Calculated properties

## cubic LaTiO3 (space group Pm-3m), at 8 GPa
SCAN results
theoretical bandgap energy: 0.00 eV
lab value: LaTiO3 (Pnma) at ambient pressure: band gap = 0.1 eV (300 K, optical conductivity)

## Fe6SiN2 (space group P-31m), at 15 GPa
PBEsol+DMFT results
max. long-lived d moment (PM state): 0.720 μ_B
largest instantaneous d-electron local moment: 1.894 μ_B
QP mass enhancement: 2.034

## Au1 Pt7 Sn1 (space group Imm2)
SCAN+rVV10 results
DOS within ~0.2 eV of EF: 0.823 states/eV per atom

## C4H4O2 (space group P-1)
HSE06+D3 results
V/N: 10.2 Å³/atom
lab value: volume = 10.39 Å³/atom (118 K, diffraction)

## 1T-TiTe2 (space group P-3m1), +1% uniaxial strain along [11-20]
PBEsol+DMFT results
theoretical bandgap energy: 0.00 eV
lab value: unstrained TiTe2 (P-3m1): band gap = 0 eV (metallic, no gap)

## BaCa5O6 (space group C2/m), -1.5% biaxial strain in the (001) plane
r2SCAN meta-GGA results
remark: doubtful
harmonic mean of the directional hole effective masses: 1.257 m_e

## In1 V5 (space group Cmmm)
r2SCAN meta-GGA results
unit cell dimension a: 4.460 Å
cell length b: 12.49 Å
cell length c: 3.119 Å
ρ: 7.061 g/cm3
mean distance to the closest neighbouring atom: 2.508 Å

## half-Heusler NiMnSb, +2.25% equibiaxial strain in (001), other strain components zero
DFT-LDA results
DOS within ~0.2 eV of EF: 0.253 states/eV per atom
avg. Fermi velocity vF: 7.870 10⁵ m/s
spin polarization around the Fermi energy: 95.46 %
largest on-site spin moment: 3.749 μ_B
energy relative to the unstrained structure: 14.75 meV/atom
mean in-plane normal stress in the tension-positive convention: 6.285 GPa
lab value: unstrained NiMnSb (F-43m): ordered moment = 3.85 μB (for Mn, XMCD sum rules)

## Ca2InAgTe4 (space group P2/m)
DFT (PBEsol) results
DOS within ~0.2 eV of EF: 0.241 states/eV per atom

## Ga1 Ni2 V1 (space group P2₁/m)
r2SCAN meta-GGA results
average nearest-neighbor distance at the 11-coordinate Ga site: 2.570 Å

## Ga3 Li1 (space group Cmmm)
DFT (PBEsol) results
ρ: 5.422 g/cm3
mean distance to the closest neighbouring atom: 2.783 Å
unit cell dimension a: 5.566 Å
cell length b: 8.272 Å
cell length c: 2.876 Å
average nearest-neighbor distance at the 12-coordinate Li site: 2.861 Å

## Pd8 Sn3 (space group C2/m), +3% strain applied along the [100] axis
r²SCAN+D3(BJ)-ATM results
energy relative to the unstrained structure: 3.009 meV/atom
σ (uniaxial, tension positive): 2.119 GPa